| compound | space group | case | functional | remark | result | expt. |
|---|---|---|---|---|---|---|
| GdScSn | I4/mmm | - | PBEsol | - | atomic volume 26 Å³/atom | - |
| C12H6N2O2S | P21/c, #14 | at 6 GPa | HSE06+D3 | - | calculated band gap 2.4 eV | - |
| Ti2Mo3 intermetallic | R-3m, #166 | - | r2SCAN+SOC | doubtful: it includes the strain energy of another functional's geometry | formation enthalpy -0.1 eV per atom | - |
| As3 Cd2 I1 | C2/c, #15 | -1% biaxial strain in the (010) plane | PBEsol | - | m_e* 0.24 m0 | - |
| zinc blende ZnTe | - | +1.12% shear strain between [110] and [001] | r2SCAN | - | m_e* 0.11 m0 | unstrained ZnTe (F-43m): electron mass 0.12 m_e (weighted average over directions) |
| SrMg2Ir4Si4 | I-42m | at 5 GPa | r2SCAN | - | calculated band gap 0.0 eV | - |
| barium cadmium arsenide Ba2CdAs2 | Ibam, #72 | - | PET-OMAD-S (machine-learned potential) | - | formation enthalpy -0.9 eV per atom | - |
| Ag2 Cu4 In3 Pd1 Sn2 | Pm, #6 | +3% uniaxial strain along [001] | PET-MAD-S 1.6 (machine-learned potential) | - | atomic volume 20 Å³/atom | - |
| Y5O7 | C2/m | - | MACE-MPA-0 (machine-learned potential) | - | atomic volume 14 Å³/atom | - |
| In5GaP2As4 | P4mm | - | PBEsol | - | formation enthalpy 0.0 eV per atom | - |
| Y3C2 | R-3m | -1.6% biaxial strain in the (11-20) plane | r2SCAN | - | calculated band gap 0.0 eV | - |
| S | P3221, #154 | +1% uniaxial strain along [0001] | HSE06+D3 | - | ⟨ε_⊥⟩ -0.207 % | - |
| Co4Cu3 | I4/mmm | -3% uniaxial strain along [100] | PBEsol+DMFT | - | long-time d-shell moment in the paramagnet (maximum over sites) 0.802 μB; maximum equal-time d-shell moment 1.601 μB; quasiparticle mass renormalization 2.297 | - |
| As1 Li1 Se1 Te1 | Cm, #8 | - | RPA@r2SCAN | - | formation enthalpy -0.5 eV per atom | - |
| F | Fmmm, #69 | at 4 GPa | r2SCAN+rVV10 | - | m_e* 1.30 m0 | - |
| L12 CoPt3 | - | - | AM05 | - | D(E) averaged from about 0.2 eV below to about 0.2 eV above E_F 1.363 states/eV per atom; average Fermi velocity 3.390 10⁵ m/s; spin polarisation near the Fermi level -40.17 %; highest spin moment of any atom 1.894 μB | ordered moment 1.64 μB (L1_2 ordered, for Co, bulk, chemically ordered, polarized neutron scattering) |
| rubidium silver fluoride RbAg3F6 | Cmmm, #65 | - | r2SCAN | - | formation enthalpy -1.6 eV per atom | - |
| Hg3S2Te | Imm2 | - | PET-OMat-S (machine-learned potential) | - | atomic volume 30 Å³/atom | - |
| Gd2BiO2 | I4/mmm | - | WC | - | D(E) averaged from about 0.2 eV below to about 0.2 eV above E_F 0.140 states/eV per atom; spin polarisation near the Fermi level -10.61 %; highest spin moment of any atom 6.872 μB | - |
| CoPt intermetallic | Pnma, #62 | - | MACE-MPA-0 (machine-learned potential) | without LO-TO splitting | highest Γ-point phonon frequency 201 cm^-1 | - |
| MoOs3 intermetallic | Pmmn, #59 | +1.5% biaxial strain in the (100) plane, other dimensions held | r2SCAN+SOC | - | D(E) averaged from about 0.2 eV below to about 0.2 eV above E_F 0.763 states/eV per atom; strain energy 17.14 meV per atom; mean in-plane stress σ_∥ (positive = tensile) 12.16 GPa | - |
| Ru4O5 | Cmcm | - | HSE06 | - | atomic volume 10 Å³/atom | - |
| C22H18N4O6S2 | P21/c, #14 | +1.5% uniaxial strain along [100] | r2SCAN+D3(BJ)-ATM | - | calculated minimum direct energy gap 1.617 eV | - |
| LaIrCoSi2 | I-4m2 | - | LDA | - | D(E) averaged from about 0.2 eV below to about 0.2 eV above E_F 0.513 states/eV per atom | - |
| SrB2O3F2 | P31m | - | r2SCAN | - | B_0 97 GPa | - |
| rubidium scandium sulfide RbScS2 | P63/mmc, #194 | - | LDA | - | m_e* 0.59 m0 | - |
| nickel silicide Ni2Si | Fm-3m, #225 | on the lattice of Pd2Si | PBEsol+DMFT | - | long-time d-shell moment in the paramagnet (maximum over sites) 0.095 μB; maximum equal-time d-shell moment 1.018 μB; quasiparticle mass renormalization 1.445 | - |
| rhenium cobalt silicide ReCo2Si | Fm-3m, #225 | - | PBEsol | - | net spin moment 0.7 μB per atom | - |
| CrGa3 intermetallic | I4/mmm, #139 | on the lattice of CrAl3 | HSE06 | - | net spin moment 0.8 μB per atom | - |
| gallium tantalum oxide GaTaO4 | Pnc2, #30 | - | HSE12 | - | calculated band gap 5.6 eV | GaTaO4 (P2/c): band gap 4.61 eV (powder, diffuse reflectance) |
| HfCuZn | P-62m | - | WC | - | D(E) averaged from about 0.2 eV below to about 0.2 eV above E_F 0.668 states/eV per atom | - |
| BaSiF6 | R-3 | - | LDA | - | calculated band gap 7.6 eV | - |